First-principles data

With PET-OMat-S (machine-learned potential), we obtain for monoclinic Pb₅CdSe₆ (#12) an incompressibility of 48 GPa.
Calculations on tetragonal CSi₄ (#141) with DFT-r2SCAN yield an incompressibility of 122 GPa.
Calculations on monoclinic SbAsTe₃ (#12) with rVV10 yield an incompressibility of 36 GPa.
With SevenNet-0 (machine-learned potential), we obtain for ZnRhCo2C (P4/mmm) an incompressibility of 203 GPa.
With MACE-MPA-0 (machine-learned potential), we obtain for Ni3Zn3Ga2 (Pmmm) an incompressibility of 128 GPa.
With PET-OMat-S (machine-learned potential), we obtain for tetragonal MnFe₂In (#123) an incompressibility of 103 GPa.
Calculations on Nb2Ti3Mo4 (P-3m1) with DFT-r2SCAN yield an incompressibility of 183 GPa.
Calculations on cubic aluminum antimonide (#205) with WC yield an incompressibility of 55 GPa. Experimentally, AlSb (F-43m) has a bulk modulus of 58.2 GPa.